DFT results

We ran r2SCAN on Ni3Sn (space group P63/mmc) and found that its unit-cell parameter a is 5.2449 Å and its c is 4.2072 Å. Measurements on Ni3Sn (P63/mmc) find a = 5.296 Å (Mg3Cd type, LT, annealed at 700 °C, in Ni-P-Sn multiphase sample, XRD).
We ran r2SCAN+rVV10 on the polar Pca2₁ phase of ZrO₂ with 6.25 cat.% Nb and N on 3.12% of anion sites (stress-free, Zr₃₀Nb₂O₆₂N₂ SQS supercell, one configuration) (remark: not checked against measurements) and found that its a lattice parameter is 5.270 Å, its b-axis lattice constant is 5.050 Å and its lattice parameter c is 5.080 Å.
We ran r2SCAN on polar orthorhombic Hf₀.₅Zr₀.₅O₂ with both Si substitution (6.25% of cation sites) and uncompensated O-site vacancies (1.56% of O sites) (stress-free, Hf₁₅Zr₁₅Si₂O₆₃ SQS supercell, one configuration) (remark: not checked against measurements; the polar phase is strongly distorted) and found that its a lattice parameter is 5.295 Å, its b-axis lattice constant is 5.032 Å and its lattice parameter c is 5.057 Å.
We ran PBEsol on Y-doped ferroelectric HfO₂ (Pca21, 6.25% cation substitution, 1.56% of O sites vacant for charge compensation) with dopants filling adjacent (001) cation planes one after another (supercell of Hf₃₀Y₂O₆₃, σij = 0 for all components) (remark: not checked against measurements) and found that its a lattice parameter is 5.236 Å, its b-axis lattice constant is 5.035 Å and its lattice parameter c is 5.067 Å.
We ran r2SCAN on zinc blende AlN with Be on 12.5% of the cation sites and compensating vacancies on 4.17% of the N sites (stress-free, one quasi-random Al42Be6N46 cell) (remark: not checked against measurements) and found that its a lattice parameter is 4.347 Å.
When polar o-Hf₀.₅Zr₀.₅O₂ with 6.25% of the cations replaced by Mn and 3.12% of the O sites left vacant as compensation (stress-free, Hf₁₅Zr₁₅Mn₂O₆₂ SQS supercell, one configuration) is calculated with r2SCAN (remark: not checked against measurements), the a lattice parameter is 5.255 Å, the b-axis lattice constant is 5.046 Å and the lattice parameter c is 5.104 Å.
We ran LDA on planar-constrained hexagonal h-GaN with 58.3% of the cations replaced by Sc (stress-free, Sc₂₈Ga₂₀N₄₈ SQS supercell, one configuration) and found that its a lattice parameter is 3.521 Å and its lattice parameter c is 4.437 Å.
When cerium-doped HfO₂ in the polar Pca2_1 phase, Ce on 6.25% of cation sites ((111) layer biaxially strained by -1%, one Hf₃₀Ce₂O₆₄ quasirandom cell, no configurational averaging) is calculated with LDA (remark: not checked against measurements), the a lattice parameter is 5.173 Å, the b-axis lattice constant is 4.992 Å and the lattice parameter c is 5.016 Å.
We ran LDA on anatase TiO₂:Be (1 Be replacing Ti, 1 O vacancy, 8-formula-unit cell) (stress-free P1 structure, lowest-energy arrangement identified, parent anatase axes, a ≤ b) (remark: not checked against measurements) and found that its unit cell parameter a is 3.676 Å, its b-axis length is 3.761 Å, its c is 9.485 Å, its V/Z is 32.75 Å³ and its maximum absolute deviation of the lattice angles α, β, γ from 90° is 2.6 degrees.
When YB₁₂ (space group Fm-3m) is calculated with r2SCAN, the unit-cell parameter a is 7.489 Å. In the lab, YB12 (Fm-3m) shows a = 7.5 Å.
We ran PBEsol on wurtzite AlN co-doped with Ca (16.7% of cation sites) and Zr (16.7% of cation sites) ((0001) layer biaxially strained by -2%, one Al₃₂Ca₈Zr₈N₄₈ quasirandom cell, no configurational averaging) (remark: not checked against measurements) and found that its a lattice parameter is 3.244 Å and its lattice parameter c is 5.248 Å.
We ran r2SCAN on Sc₃NiC₄ (space group Immm) (lattice constants ordered as a < b < c) and found that its unit-cell parameter a is 3.444 Å, its cell length b is 4.354 Å and its c is 11.846 Å. Experiment gives it a = 3.411, b = 4.391, c = 11.923 Å (single crystal, single-crystal X-ray diffraction, on the paper's own axes).